DFT results

compound  symmetry  case  lab value  functional  remark  calculated band gap [eV]
RbF  F4̄3m  -  RbF (Fm-3m): band gap 10.0 eV (approximate value)  B3LYP  -  6.7
InGaNAs  R3m  -  -  DFT-HSE06  -  0.0
FeB₂  Pnma  +2% biaxial strain parallel to (010)  -  DFT-HSE06  -  1.1
Ru₃RhAl₄  P4/mmm  P4/mmm chemical order, 33% hetero-pairs  -  DFT-PBEsol  -  0.0
hcp Pd  -  at p = 6 GPa  Pd (phase not stated) at ambient pressure: band gap 0 eV (a metal, no gap)  DFT-PBEsol  -  0.0
α-quartz SiO₂  P3₂21  +1.5% biaxial strain parallel to (112̄0)  unstrained SiO2 (quartz, P3121): band gap 9.0 eV (approximate)  GW (G0W0@PBE)  -  8.8
fluorite-type TiH₂  -  -0.75% biaxial strain parallel to (110)  unstrained TiH2 (Fm-3m): band gap 0 eV (metallic, no gap)  WC  -  0.0
NbTiSi₄  F222  at p = 2.5 GPa  -  DFT (LDA)  -  0.0
CuCrO₂  C2/m  -0.5% biaxial strain parallel to (001)  unstrained CuCrO2 (R-3m): band gap 3.2 eV  DFT-HSE06  -  3.2
BaAl2HfO6  P21/m  -  -  HSE06@PBE  -  4.0
Pb₂ZrTiO₆  Pmm2  -  -  DFT (LDA)  -  2.2
GeSiO₄  Cmmm  +2.4% uniaxial deformation along [001], cell otherwise fixed  -  HSE06@PBE  -  4.6
AuBiCl4  Cmmm  at 1.5 GPa  -  r2SCAN+D3(BJ)  -  1.3
ZnTiBi₂  P3m1  -  -  PBE+SOC  doubtful: the gap is so narrow that the bands may be crossed or inverted  0.1
NbRuRhCo  Pmmm  +4.5% biaxial strain parallel to (001)  -  DFT-PBEsol  -  0.0
wurtzite GaN  P6₃mc  +3% shear, axes [11̄00] and [0001]  unstrained GaN (wurtzite, P63mc): band gap 3.5 eV (300 K)  HSE06@PBE  -  3.1
LaPbAlTiO₆  P4₂/mmc  -3% biaxial strain parallel to (001)  -  DFT-HSE06  -  3.2
SrPbPI  -  atomically thin sheet  -  PW91  -  1.2
BaSrO₂  R3̄m  same cell size and shape as BaHgO₂  -  DFT-HSE06  -  0.0
RuNi₂Ga  Fm3̄m  -  -  DFT-PBEsol  -  0.0
Ga₂AsSb  Pmc2₁  -  GaAs0.5Sb0.5 (alloy, F-43m): band gap 0.81 eV  mBJ  -  0.5
Mg₂CdCaSe₄  Cm  -  -  GLLB-SC  -  3.7
Zr₂HfSiO₈  Cmmm  same cell size and shape as Zr₂TiSiO₈  -  DFT-PBE  -  2.6
beta-CsSnI₃  -  -  -  LAK  -  0.7